Crystal, Space group, Case, expt., Functional, Remark, Result
MoO2Br2, -, "freestanding sheet, ε_biax = +1% in plane", -, optB88-vdW, -, ionization potential 6.76 eV
ZnMn2PrP3, "Cmcm, #63", -, -, PBE, -, mean atomic volume 19.8 Å^3/atom
Ti6HfC2N5, "R3m, #160", (0001)-plane biaxial strain: -2.4%, -, MACE-MPA-0 (machine-learned potential), -, "strain energy Es 19.02 meV atom⁻¹; average in-plane normal stress (+ tensile, − compressive) -12.90 GPa"
PtZrSi, "P4222, #93", -, -, LDA, doubtful: it includes the strain energy of another functional's geometry, E − E(F-43m ordering) 508.2 meV atom⁻¹
Ni, "Fm-3m, #225", -, "C12 150.8 GPa (fcc, 0 K), C44 125 GPa (single crystal, 300 K), ordered moment 0.6 μB (for Ni, reduced to saturation at 0 K), Poisson's ratio 0.31 (polycrystal, 295 K), longitudinal speed of sound 6040 m/s (298 K), transverse speed of sound 3 km/s (approximate)", rev-vdW-DF2, -, elastic tensor component C12 167.9 GPa; elastic tensor component C44 134.1 GPa; maximum local spin moment 0.642 μ_B; Voigt-Reuss-Hill Poisson ratio ν_VRH 0.298; aggregate compressional wave velocity VP 6.072 km/s; polycrystalline shear wave velocity 3.257 km/s
Ti3NbO8, "C2/m, #12", (001)-plane biaxial strain: -1.2%, -, PBEsol, -, length of lattice vector a 9.202 Å; lattice parameter b 5.854 Å; unit-cell edge length c 4.728 Å; D_calc 4.753 g/cc; average nearest-neighbor distance ⟨dNN⟩ 1.957 Å; minimum first-shell coordination distance d_min of Nb 1.983 Å
Ge2Ga2Te5, "P-3m1, #164", -, -, SCAN, -, density of states within about 0.2 eV of the Fermi energy 0.353 states/eV per atom
HfSSe, P2/m, -0.5% uniaxial strain along [001], -, PBE+D3(BJ), -, strain energy Es 0.248 meV atom⁻¹; uniaxial normal stress (compression negative) -0.627 GPa